(10-1)-oriented triclinic H10MgRb2Si2Zn2 surface (space group No. 2) by DFT-r2SCAN => ionization potential (IP) 4.17 eV
tetragonal AlMn9 (space group No. 123) by DFT-r2SCAN => cell volume per atom 14.8 Å^3/atom
tetragonal BaCoGeO (space group No. 129) by r2SCAN+rVV10 => cell volume per atom 17.3 Å^3/atom
tetragonal CsGaTa9Te4 (space group No. 123) by DFT-r2SCAN => cell volume per atom 24.2 Å^3/atom
orthorhombic ClCuSeZn (space group No. 59) by HSE06+D3 => net spin moment 0.00 Bohr magnetons per atom
MgZn3Te4 (space group P-43m) by DFT-r2SCAN => calculated VBM–CBM gap 1.88 eV [observed: MgZn3Te4 (alloy, F-43m): band gap = 2.4 eV (UV-vis-NIR transmittance)]
tetragonal Hf2MgO6Sr (space group No. 137) by DFT-r2SCAN => shear modulus of elasticity 106 GPa, Young modulus 267 GPa
(001)-oriented orthorhombic Si2Ta3Ti surface (space group No. 65) by DFT-r2SCAN => specific surface energy 2.78 J/m²